Calculated properties

optB88-vdW run on ReSb4 (010) (P-1, triclinic), 6.5-Å-thick slab (remark: doubtful: it includes the strain energy of another functional's geometry) finished: surface energy γ = 0.47 J m-2
PBE run on rocksalt YSe (001) (Fm-3m, cubic), 14.2-Å-thick slab finished: work function Φ = 2.88 eV
LDA run on SnSeS (Imma), (110) surface, 13.5 Å film finished: electron affinity (EA) = 5.65 eV
MACE-MPA-0 (machine-learned potential) run on CdCr2Se4 spinel, neutral vacancy on the cadmium sublattice (V_Cd), vs. pure elements, 28 atoms/cell finished: defect formation energy = 1.36 eV
HSEsol run on ordered Sc0.5Al0.5N (110) (P4/mmm, tetragonal), 6.4-Å-thick slab finished: E_vac − E_VBM = 4.31 eV
LDA run on MgFeB4 (P6/mmm, hexagonal) finished: magnetic moment per atom = 0.41 Bohr magnetons per atom
MACE-MPA-0 (machine-learned potential) run on NaH (Fm-3m), neutral Li interstitial, 32-atom cell, H-rich finished: defect formation energy = 0.54 eV
SevenNet-0 (machine-learned potential) run on SnGe3C4, sheet (remark: doubtful: the cell and its end members may not have kept one structure) finished: mixing energy relative to isostructural GeC and SnC sheets = 14.59 meV atom⁻¹
PBEsol run on ordered Mg0.5Cd0.5S0.5Se0.5 (P3m1, trigonal) finished: V/N = 25.3 Å3/atom
PBE run on YScTa2O8 (P2, monoclinic) (remark: doubtful: it includes the strain energy of another functional's geometry) finished: formation enthalpy = -3.22 eV atom⁻¹
PBEsol run on Bi4O4TeSe (Cmmm, orthorhombic) finished: density = 9.627 g/cm^3, mean NN distance = 2.526 Å, average distance from Se to its 20 nearest neighbors = 3.586 Å, average distance from Te to its 20 nearest neighbors = 3.587 Å
PBE+D3(BJ) run on Ga2NP (P3m1), (11-20) surface, 5.3 Å film (remark: doubtful: it includes the strain energy of another functional's geometry) finished: surface energy γ = 0.96 J m-2
PBEsol run on InAl5N6 (Cm, monoclinic), neutral vacancy on the nitrogen sublattice (V_N) (site 5 of 6), calculated in a cell of 24 atoms finished: mean outward relaxation of the nearest neighbours around the defect = -0.018 Å, displacement d_max of the most displaced host atom = 0.088 Å
HSEsol run on RuOCl2, sheet, under -1% of biaxial strain in its plane (remark: doubtful: this k-mesh is coarse for a metal) finished: work function Φ = 6.48 eV
AM05 run on HfZr3O8 (Immm), (001) surface, 6.9 Å film finished: E_vac − E_VBM = 7.21 eV
PET-MAD-S 1.6 (machine-learned potential) run on Lu (P63/mmc) finished: V/N = 28.1 Å3/atom [expt.: volume 29.50 Å³/atom (diffraction)]
PBEsol run on L10 PdNi (110), 11.3-Å-thick slab finished: electronic density of states near the Fermi level (within about 0.2 eV) = 1.602 states/eV per atom, spin polarization around the Fermi energy = -74.28 %, maximum site-projected spin moment = 0.872 μ_B
r2SCAN+D3(BJ) run on ordered SnS0.5Se1.5 (P21/m, monoclinic), sheet, 1-layer slab finished: cleaving energy = 0.29 J m-2
GFN1-xTB (tight binding) run on Ge2Si (Pmn21, orthorhombic), neutral antisite silicon on the germanium sublattice (Si_Ge) (next to 4 Ge), calculated in a cell of 24 atoms finished: theoretical largest E_g near the Fermi energy = 0.304 eV, theoretical energy separation between the highest filled and lowest empty states = 0.304 eV
PBEsol run on Ta2W2Mo (R3m, rhombohedral), titanium substituting for molybdenum (Ti_Mo), 1/7 substitution finished: electronic density of states near the Fermi level (within about 0.4 eV) = 0.587 states/eV per atom
r2SCAN+rVV10 run on BiGaO3 (R3c), (11-20) surface, 8.3 Å film finished: theoretical E_gap = 2.64 eV
PBEsol run on face-centered cubic Rh, cadmium substitutional (Cd_Rh), 1/27 substitution finished: substitution energy E_sub = 0.73 eV
LAK run on MoS2, sheet finished: E_vac − E_VBM = 6.14 eV
r2SCAN run on ordered InP0.2As0.8 (Cm, monoclinic) finished: cell length a = 7.433 Å, lattice constant b = 4.291 Å, lattice parameter c = 17.69 Å
WC run on AgInFe4O8 (I-4m2, tetragonal) finished: maximum site-projected spin moment = 3.651 μ_B
r2SCAN run on ThB2C (R-3m, rhombohedral), oxygen substituting for boron (O_B), 1/12 substitution finished: substitution energy E_sub = -0.15 eV
PBE run on rutile GeO2 (100) (P42/mnm, tetragonal), 11.2-Å-thick slab finished: electron affinity (EA) = 6.57 eV
LDA run on Heusler Co2MnSi (Fm-3m), (110) surface, 7.8 Å film finished: mean NN distance = 2.327 Å, film thickness t from the outermost nuclear positions = 6.007 Å, minimum distance between any two atoms = 2.262 Å
PBE0@PBE run on ordered Mo0.5W0.5Te2 (C2/m, monoclinic), sheet, 2-layer finished: E_vac − E_VBM = 5.22 eV
PET-OMat-S (machine-learned potential) run on Ta3Fe (Fm-3m) finished: bulk modulus B = 197 GPa
PBEsol run on Zr3NbN4 (Cmmm, orthorhombic), neutral oxygen interstitial (O_i), calculated in a cell of 32 atoms finished: displacement d_max of the most displaced host atom = 0.321 Å
PBEsol run on CuInPI (I212121, orthorhombic), neutral vacancy on the copper sublattice (V_Cu), calculated in a cell of 32 atoms finished: displacement d_max of the most displaced host atom = 0.238 Å